Computed values

compound  space group  system  experimental value  functional  result
rhombohedral Mg₂AsF  No. 160  -  -  DFT (PBE)  electron band mass 0.12 m_e
zinc blende GaN  -  -  band gap = 3.3 eV (cubic)  DFT (LDA)  calculated band-gap energy 1.8 eV
tetragonal intermetallic Ni₂CuZn₃  No. 123  -  -  RPBE  atomic volume 13 Å³/atom
monoclinic Sn₃Ge₄Si₃  No. 8  -  -  PET-MAD-S 1.6 (machine-learned potential)  B0 60 GPa
fcc Cu  -  -  C44 = 75.7 GPa (single crystal, 298 K), Poisson's ratio = 0.355 (polycrystal, 300 K), longitudinal speed of sound = 4759 m/s (annealed), transverse speed of sound = 2.27 km/s (approximate), Debye temperature = 344 K (fcc)  PBE+D3(BJ)  elastic tensor component C44 96.40 GPa; Poisson's ratio (Voigt–Reuss–Hill average) 0.335; longitudinal wave speed cL in a polycrystal 5.158 km s⁻¹; transverse sound velocity vt of the polycrystalline aggregate 2.569 km s⁻¹; Debye temperature derived from elastic moduli 381.1 K
orthorhombic indium bromide InBr  No. 63  P = 3 GPa  -  DFT (r2SCAN)  first-shell Br bond distance (max.) 3.176 Å; relative volume change -11.32 %
tetragonal tantalum oxide Ta₂O₅  No. 139  P = 5 GPa  Ta2O5 (phase not stated) at ambient pressure: band gap = 4.1 eV (approximate value)  HSE06@PBE  calculated band-gap energy 3.6 eV
trigonal gallium aluminum nitride GaAlN₂  No. 156  +1.6% equibiaxial strain in (0001)  -  DFT (PBEsol)  ε(0) 10
rhombohedral BP  No. 166  -  BP (zincblende, F-43m): electron mass = 0.67 m_e (300 K)  DFT (PBE)  electron band mass 0.35 m_e
trigonal mercury zinc sulfide HgZn₅S₆  No. 156  -  -  PET-OMat-S (machine-learned potential)  atomic volume 21 Å³/atom
alpha-BiFeO₃  -  -1.5% equibiaxial strain in (0001)  unstrained BiFeO3 (R3c): volume = 12.47 Å³/atom (295 K, diffraction)  CHGNet 0.3.0 (machine-learned potential)  atomic volume 13 Å³/atom
triclinic GeSnSi₄N₈  No. 1  +1.2% uniaxial deformation along [100]  -  GFN1-xTB (tight binding)  atomic volume 11 Å³/atom